Calculated properties

formula & space group & system & theory & remark & highest Γ-point phonon frequency [cm⁻¹] & observed \\
\hline
tetragonal Sn$_2$Cd$_2$STe$_3$ & P4/mmm & - & PET-OMAD-S (machine-learned potential) & without LO-TO splitting & 169 & - \\
Y2CoPt & P4/mmm & - & SevenNet-l3i5 (machine-learned potential) & without LO-TO splitting & 201 & - \\
triclinic C$_{13}$H$_{16}$Ru & P-1 & at p = 4 GPa & HSE06+D3(BJ) & without LO-TO splitting & 3278 & - \\
tetragonal GaAg$_8$ & I4/mmm & - & MACE-MPA-0 (machine-learned potential) & without LO-TO splitting & 132 & - \\
cubic NiV$_3$N & Pm-3m & - & MACE-MPA-0 (machine-learned potential) & without LO-TO splitting & 606 & - \\
rock-salt indium mononitride & - & under biaxial strain of -2.4% in the (001) plane, other dimensions fixed & PBEsol & without LO-TO splitting & 356 & InN (F-43m): highest zone-centre phonon = 457 cm⁻¹ (film, Raman scattering) \\
tetragonal lead scandium tantalum oxide (Pb$_2$ScTaO$_6$) & P4/mmm & - & PBEsol & without LO-TO splitting & 762 & Pb2ScTaO6 (Fm-3m): highest zone-centre phonon = 830 cm⁻¹ (Raman scattering) \\
MgPdPtGe2 & I-4m2 & - & MACE-MPA-0 (machine-learned potential) & without LO-TO splitting & 262 & - \\
trigonal Bi$_2$PrCd$_3$ & P-3m1 & - & MACE-MPA-0 (machine-learned potential) & without LO-TO splitting & 103 & - \\
triclinic C$_7$H$_8$O$_2$Te & P-1 & at p = 1 GPa & r2SCAN+D3(BJ) & without LO-TO splitting & 3233 & - \\
orthorhombic Cu$_2$TlCsF$_4$ & I222 & - & PET-MAD-S 1.6+D3(BJ) (machine-learned potential) & without LO-TO splitting & 573 & - \\
tetragonal Cu$_5$AuPt$_4$ & P4/mmm & - & PET-OMat-S (machine-learned potential) & without LO-TO splitting & 219 & - \\